Computed values

[PBE] Ba₂SbVO₆ in Pm: magnetic moment per atom = 0.07 Bohr magnetons per atom
[revPBE] L12 Fe3Pt in Pm-3m, (111) surface, 8.5 Å film: magnetic moment per atom = 2.20 Bohr magnetons per atom
[LDA] tetragonal rutile vanadium dioxide(001) surface, 5.4 Å slab: WF = 5.33 eV [expt.: VO2 (P21/c): work function 4.81 eV]
[LAK] Ta₄MoWC₂N₄ in Cm (remark: doubtful: it includes the strain energy of another functional's geometry): ΔH_mix relative to Ta₂WCN₂ (Pm) and Ta₂MoCN₂ (Pm) = -0.772 meV atom⁻¹
[PBE] In4As3P in P-43m: volume per atom = 28.8 A^3/atom
[PBEsol] Mg₂Sc(101̄0) surface in P6₃/mmc, 11.1 Å slab: WF = 3.57 eV
[PBEsol] TiTaCoAl3 in Amm2: volume per atom = 14.5 A^3/atom
[PBEsol] KLiTaNbO₆ in R3, strontium atom occupying a potassium lattice site (Sr_K), 1 in every 4 substituted (remark: doubtful): ΔE_sub = -2.03 eV
[r2SCAN] B20 cobalt monogermanide(001) surface in P2₁3, 9.3 Å slab: highest spin moment of any atom = 1.142 Bohr magnetons
[BLYP] CoNiSi₄(101) surface in P4/mmm, 9.2 Å slab: WF = 4.54 eV
[PBE] tetragonal STO(100) surface, 8.3 Å slab: calculated minimum direct band gap = 2.369 eV [expt.: bulk SrTiO3 (perovskite, I4/mcm): band gap 3.26 eV (single crystal, 3 K, optical absorption)]
[PBEsol] Li3GaAl2O6 in C2/m, Pb substituting for Al, 1 in 6: net spin magnetic moment per cell = 0.925 Bohr magnetons, highest spin moment of any atom = 0.248 Bohr magnetons